Computed values

We ran HSE06 on AgAuO2 in P21/c and found that its volume is 14.8 Å³ per atom.
We ran HSE06 on Bi8In3Nb4O28Sb in P2/m (non-spin-polarized) and found that its volume is 14.1 Å³ per atom.
We ran r2SCAN on NdMn4Si2 in P42/mnm and found that its volume is 16.8 Å³ per atom.
When C3Hf8N16Sn in P-3m1 is calculated with r2SCANh, the volume is 12.9 Å³ per atom.
We ran r2SCAN on As3FO12Sn5 in P63/m and found that its volume is 15.8 Å³ per atom.
We ran r2SCAN on FeRh4Si2 in R-3m and found that its volume is 13.6 Å³ per atom.
As measured, F3Mg3N (Pm-3m) has a volume of 10.71 Å³/atom (diffraction). When F3Mg3N in Pm-3m is calculated with HSE06, the volume is 10.7 Å³ per atom.
We ran r2SCAN on Al12Th in I4/mmm and found that its volume is 17.3 Å³ per atom.
We ran r2SCAN+rVV10 on Mg6S5Se in C2/m and found that its volume is 17.9 Å³ per atom.
We ran r2SCAN on ordered Mg0.5Hg0.25Zn0.25S in I-42m and found that its volume is 22.6 Å³ per atom.
In the lab, Au3Cu (Pm-3m) shows a volume of 15.76 Å³/atom (diffraction). When Au3Cu in I4/mmm is calculated with r2SCAN, the volume is 16.1 Å³ per atom.
When Cr7Ti6 in R-3m is calculated with PBEsol, the volume is 13.5 Å³ per atom.
We ran r2SCAN+rVV10 on Ga3SbTe3 in Cm and found that its volume is 30.5 Å³ per atom.
Experimentally, VO2 (C2/m) has a volume of 11.42 Å³/atom (diffraction). When VO2(B) in C2/m is calculated with r2SCAN+U+rVV10, the volume is 11.3 Å³ per atom.
In experiments on CuGa3Pr (I4mm), the volume is 18.58 Å³/atom (293 K, diffraction). When CuGa3Pr in I4mm is calculated with r2SCAN+rVV10, the volume is 18.4 Å³ per atom.
As measured, BaCaO9P2V (P21/c) has a volume of 13.03 Å³/atom (diffraction). When BaCaO9P2V in P21/c is calculated with r2SCAN+U, the volume is 13.1 Å³ per atom.
When Cu2O4Sr in P4/mnc is calculated with r2SCAN, the volume is 14.0 Å³ per atom.
When ordered BeCdSn2Sb0.125P3.875 in P1 is calculated with r2SCANh, the volume is 22.6 Å³ per atom.
Experimentally, Ag3Ca5 (I4/mcm) has a volume of 30.32 Å³/atom (diffraction). When Ag3Ca5 in I4/mcm is calculated with r2SCAN, the volume is 29.6 Å³ per atom.
We ran r2SCAN on Ge7O32TcZr8 in C2 and found that its volume is 10.6 Å³ per atom.
When Hf5O36SnSr24 in P-3 is calculated with r2SCAN0, the volume is 15.4 Å³ per atom.
Measurements on LiInS2 (Pna21) find a volume of 22.43 Å³/atom (diffraction). When beta-NaFeO2-type lithium thioindate is calculated with r2SCAN, the volume is 22.9 Å³ per atom.
We ran r2SCAN on K2Te5 in C2/m and found that its volume is 38.1 Å³ per atom.
We ran r2SCAN on In2IrLa in Cmcm and found that its volume is 23.4 Å³ per atom.